Simulation summary

With r2SCAN+rVV10, we obtain for ReTeS (F-43m) (temperature: 300) a lattice thermal conductivity κ$_L$ in the c direction at 300 K from the phonon BTE with the r2SCAN functional of 13.09 W m-1 K-1.

Experimentally, ZnO (P63mc) has a thermal conductivity of 54 W/(m K) (single crystal, along c, 300 K). With r2SCAN meta-GGA, we obtain for wurtzite ZnO (P63mc) (temperature: 300) a lattice thermal conductivity κ$_L$ in the c direction at 300 K from the phonon BTE with the r2SCAN functional of 53.16 W m-1 K-1.

Calculations on NaGa$_3$N$_3$H (#156) (temperature: 300) with r2SCAN meta-GGA yield a lattice thermal conductivity κ$_L$ in the c direction at 300 K from the phonon BTE with the r2SCAN functional of 7.47 W m-1 K-1.

With r2SCAN meta-GGA, we obtain for Al2Rh4O9 (P-3c1) (temperature: 300) a lattice thermal conductivity κ$_L$ in the c direction at 300 K from the phonon BTE with the r2SCAN functional of 28.33 W m-1 K-1.

With r2SCAN meta-GGA, we obtain for Zn$_2$SiO$_4$ (#122) (temperature: 300) a lattice thermal conductivity κ$_L$ in the c direction at 300 K from the phonon BTE with the r2SCAN functional of 11.12 W m-1 K-1 and a r2SCAN-calculated κ$_{ph}$/CLTE at T = 300 K of 4.65 MW/m.

In experiments on GaSb (F-43m), the thermal conductivity is 40 W/(m K) (300 K). With r2SCAN+rVV10, we obtain for 2H-GaSb (temperature: 300) a lattice thermal conductivity κ$_L$ in the c direction at 300 K from the phonon BTE with the r2SCAN functional of 26.69 W m-1 K-1.

Calculations on delafossite CuScO2 (R-3m) (temperature: 300) with r2SCAN meta-GGA yield a lattice thermal conductivity κ$_L$ in the c direction at 300 K from the phonon BTE with the r2SCAN functional of 29.34 W m-1 K-1.

With r2SCAN meta-GGA, we obtain for Zn$_2$SnSiP$_4$ (#82) (temperature: 300) a lattice thermal conductivity κ$_L$ in the c direction at 300 K from the phonon BTE with the r2SCAN functional of 25.14 W m-1 K-1.

With r2SCAN meta-GGA, we obtain for Mg3ZnO4 (Pm-3m) (temperature: 300) a lattice thermal conductivity κ$_L$ in the c direction at 300 K from the phonon BTE with the r2SCAN functional of 22.72 W m-1 K-1.

With r2SCAN+rVV10, we obtain for BiScTe$_3$ (#62) (temperature: 300) a lattice thermal conductivity κ$_L$ in the c direction at 300 K from the phonon BTE with the r2SCAN functional of 0.47 W m-1 K-1.

With r2SCAN+D4, we obtain for WSeS (P-3m1) (temperature: 300) a lattice thermal conductivity κ$_L$ in the c direction at 300 K from the phonon BTE with the r2SCAN functional of 0.58 W m-1 K-1.

With r2SCAN meta-GGA, we obtain for calcite-type GaBO$_3$ (temperature: 300) a lattice thermal conductivity κ$_L$ in the c direction at 300 K from the phonon BTE with the r2SCAN functional of 17.54 W m-1 K-1.